{"compound": "MnP", "space_group": "Pnma", "system": "(100) surface, 7.8 Å film", "method": "PBE", "remark": "doubtful", "DOS within ~0.2 eV of E_F [states/eV per atom]": 0.988}
{"compound": "TiMoN2", "space_group": "P-6m2", "system": "C substituting for N, under +0.8% of biaxial strain in the (0001) plane, 12.5% C", "method": "PBE", "DOS within ~0.4 eV of E_F [states/eV per atom]": 0.385}
{"compound": "ZrCd2", "space_group": "Fd-3m", "system": "Ag substituting for Cd, 1 in 16", "method": "PET-OMat-S (machine-learned potential)", "substitution energy [eV]": 0.14}
{"compound": "ordered AlP0.5As0.5", "space_group": "R3m, rhombohedral", "system": "(11-20) surface, t_film = 5.9 Å", "method": "PBEsol", "surface energy σ [J/m2]": 0.94}
{"compound": "In3GaN3As", "space_group": "P3m1", "system": "(11-20) surface, 3.6 Å film", "method": "PBEsol", "calculated lowest direct band-gap energy E_dir [eV]": 1.434}
{"compound": "ordered Mg0.5Zn0.5O", "space_group": "C2/m, monoclinic", "system": "(010) surface, t_film = 4.5 Å", "observed": "Mg0.5Zn0.5O (alloy, P63mc): band gap 4.5 eV (film)", "method": "HSEsol", "calculated lowest direct band-gap energy E_dir [eV]": 1.643}
{"compound": "PbZnPF", "space_group": "P4/nmm, tetragonal", "method": "SevenNet-l3i5 (machine-learned potential)", "bulk modulus K [GPa]": 68}
{"compound": "3R-AgNiO2", "system": "neutral Ag(Ni), cell size N_atoms = 28", "method": "PBE", "DOS within ~0.4 eV of E_F [states/eV per atom]": 0.498, "spin polarisation near the Fermi level [%]": 52.33, "total magnetic moment per cell [μ_B]": 3.913, "maximum atom-resolved spin moment [μ_B]": 0.620}
{"compound": "WTi4C5", "space_group": "R-3m, rhombohedral", "system": "P(C) (site 2 of 3), 6.67% P-doped", "method": "PW91", "DOS within ~0.4 eV of E_F [states/eV per atom]": 0.283}
{"compound": "YScN2", "space_group": "P4/mmm, tetragonal", "system": "(110) surface, t_film = 9.4 Å", "method": "r2SCAN", "EA [eV]": 2.78}
{"compound": "half-Heusler TiPtGe", "system": "Ir(Pt), 1 of 8 replaced", "method": "PBE", "a-axis lattice constant [Å]": 5.986, "average bond length at the dopant site (8 nearest neighbors) [Å]": 2.566, "relative change in volume per atom [%]": -0.076}
{"compound": "ScBi2AlO6", "space_group": "R3, rhombohedral", "method": "PBE", "a-axis lattice constant [Å]": 5.595, "cell length c [Å]": 14.03}
{"compound": "SrTiO3", "space_group": "P4/mbm, tetragonal", "system": "H(O) (site 2 of 2), 1 of 18 replaced", "method": "vdW-DF-C09", "remark": "doubtful: it includes the strain energy of another functional's geometry", "substitution energy [eV]": 4.47}
{"compound": "ordered Sn0.5Ge0.5O", "space_group": "P4/nmm, tetragonal", "system": "neutral V(Sn), cell size N_atoms = 32", "method": "rVV10", "average outward breathing displacement of the defect's nearest neighbours [Å]": 0.186, "largest displacement of a host atom [Å]": 0.186}
{"compound": "InAlCO", "space_group": "P3m1", "system": "(11-20) surface, 8.5 Å film", "method": "MACE-MPA-0 (machine-learned potential)", "surface energy σ [J/m2]": 0.88}
{"compound": "TaMoN", "space_group": "P4/nmm, tetragonal", "system": "(100) surface, t_film = 4.6 Å", "method": "SevenNet-0 (machine-learned potential)", "surface energy σ [J/m2]": 2.44}